Calculated properties

K4Ru2OCl10 (potassium μ-oxo-bis(pentachlororuthenate(IV))) in I4/mmm, selenium substitutional on chlorine (1-fold site), 1 of 20 replaced by RS-DDH → theoretical largest gap near EF 2.563 eV, theoretical highest occupied to lowest unoccupied eigenvalue gap 2.563 eV, total magnetic moment per cell 1 μ_B, highest spin moment of any atom 1.119 μ_B
AlSCl in P21/m, Si substituting for Al, 1 in 8 by HSE06+D3(BJ) → theoretical largest gap near EF 2.514 eV, theoretical highest occupied to lowest unoccupied eigenvalue gap 1.189 eV, total magnetic moment per cell 1 μ_B, highest spin moment of any atom 0.220 μ_B
Al4CdP4Se in R3m, arsenic substitutional on selenium, 1 of 4 replaced by vdW-DF2 (remark: doubtful: the moment doesn't fit the electron count, so bands are partly filled on this k-mesh) → theoretical largest gap near EF 1.164 eV, theoretical highest occupied to lowest unoccupied eigenvalue gap 0.000 eV
Pb2CsF5 in I4/mmm, neutral lead vacancy defect, supercell size: 32 atoms by HSE06 → theoretical largest gap near EF 3.040 eV, theoretical highest occupied to lowest unoccupied eigenvalue gap 3.040 eV
Zr3GeO8 in I-42m by LDA → theoretical largest gap near EF 4.027 eV, theoretical highest occupied to lowest unoccupied eigenvalue gap 4.027 eV
ScSH in P-6m2, yttrium substitutional on scandium, 1 of 8 replaced by DD-RSH-CAM → theoretical largest gap near EF 2.011 eV, theoretical highest occupied to lowest unoccupied eigenvalue gap 2.011 eV
HP-Bi2O3 in P31c, Ge substituting for Bi (3-fold site), 1 in 16 by HSE06 (remark: doubtful: the cell isn't fully relaxed) → theoretical largest gap near EF 1.978 eV, theoretical highest occupied to lowest unoccupied eigenvalue gap 1.978 eV, total magnetic moment per cell 1 μ_B, highest spin moment of any atom 0.136 μ_B; vs expt.: undoped Bi2O3 (phase not stated): band gap = 2.8 eV (300 K, direct)
triclinic CaSi2O5 by LDA → theoretical largest gap near EF 4.973 eV, theoretical highest occupied to lowest unoccupied eigenvalue gap 4.973 eV
ZnHgCd2Te4 in Pm, neutral mercury vacancy defect, supercell size: 32 atoms by DSH → theoretical largest gap near EF 1.054 eV, highest spin moment of any atom 0.267 μ_B
2H-WS2 in P63/mmc by HSE06+D3(BJ) → theoretical largest gap near EF 1.302 eV, theoretical highest occupied to lowest unoccupied eigenvalue gap 1.302 eV; vs expt.: band gap = 1.35 eV (indirect)
3C-aluminum nitride, cobalt substitutional on aluminum, 1 of 27 replaced by SCAN0 (remark: doubtful: differences from other cells or methods may come from unequal k-meshes, smearings or other settings) → theoretical largest gap near EF 2.822 eV, theoretical highest occupied to lowest unoccupied eigenvalue gap 2.822 eV; vs expt.: undoped AlN (zinc blende, F-43m): band gap = 5.34 eV (indirect)
PbIn2CaBr6 in R3, neutral indium vacancy defect (site 1 of 2), supercell size: 30 atoms by HSE06 → theoretical largest gap near EF 1.913 eV, theoretical highest occupied to lowest unoccupied eigenvalue gap 0.982 eV, total magnetic moment per cell 1 μ_B, highest spin moment of any atom 0.396 μ_B
NaRb2AsF6 in Fm-3m, neutral sodium-on-rubidium antisite defect, supercell size: 40 atoms by HSE06 → theoretical largest gap near EF 6.128 eV, theoretical highest occupied to lowest unoccupied eigenvalue gap 6.128 eV
Sr2SnO4 (strontium orthostannate) in Cmce, hafnium substitutional on strontium, 1 of 8 replaced by HSE06 → theoretical largest gap near EF 3.023 eV, theoretical highest occupied to lowest unoccupied eigenvalue gap 3.023 eV; vs expt.: undoped Sr2SnO4 (Cmce): optical gap = 4.6 eV (roughly, at an unstated temperature, by optical absorption)
CuSiO3 (copper metasilicate) in Pmma by r2SCAN (remark: not the ground state) → theoretical largest gap near EF 1.512 eV, theoretical highest occupied to lowest unoccupied eigenvalue gap 1.319 eV; vs expt.: CuSiO3 (dehydrated dioptase, R-3): band gap = 3.52 eV (powder, 300 K, UV-VIS reflectance)
HfSnPt2Se8 in P2/m by r2SCAN+rVV10 → theoretical largest gap near EF 0.462 eV, theoretical highest occupied to lowest unoccupied eigenvalue gap 0.462 eV
Ga2Si2O7 in C2/m by HSE06 → theoretical largest gap near EF 5.741 eV, theoretical highest occupied to lowest unoccupied eigenvalue gap 5.741 eV
Ag2Mo2O7 (silver dimolybdate) in P-1, mercury substitutional on silver (5-fold site), 1 of 8 replaced by PBEsol (remark: doubtful) → theoretical largest gap near EF 0.469 eV; vs expt.: undoped Ag2Mo2O7 (P-1): band gap = 2.63 eV (diffuse reflectance)
GeSiN2O in Pmm2 by DD-r2SCANH → theoretical largest gap near EF 6.724 eV, theoretical highest occupied to lowest unoccupied eigenvalue gap 6.724 eV
BiRhMg2O6 in R3, neutral bismuth vacancy defect, supercell size: 40 atoms by r2SCAN → theoretical largest gap near EF 0.285 eV, theoretical highest occupied to lowest unoccupied eigenvalue gap 0.000 eV
Y2C3N6 in C2/m, Ga substituting for C (site 1 of 2), 1 in 9 by r2SCAN → theoretical largest gap near EF 2.752 eV, theoretical highest occupied to lowest unoccupied eigenvalue gap 0.379 eV
Cd4SSe2Te in Amm2, P substituting for S, 1 in 4 by TM → theoretical largest gap near EF 0.559 eV, theoretical highest occupied to lowest unoccupied eigenvalue gap 0.000 eV
ordered Cd0.375Zn0.625Te in P1, chlorine substitutional on tellurium (site 7 of 8), 1 of 16 replaced by HSE06 → theoretical largest gap near EF 1.484 eV, theoretical highest occupied to lowest unoccupied eigenvalue gap 0.000 eV
Lu2C3N6 in R32, arsenic substitutional on nitrogen, 1 of 18 replaced by DD-RSH-CAM → theoretical largest gap near EF 4.792 eV, theoretical highest occupied to lowest unoccupied eigenvalue gap 4.792 eV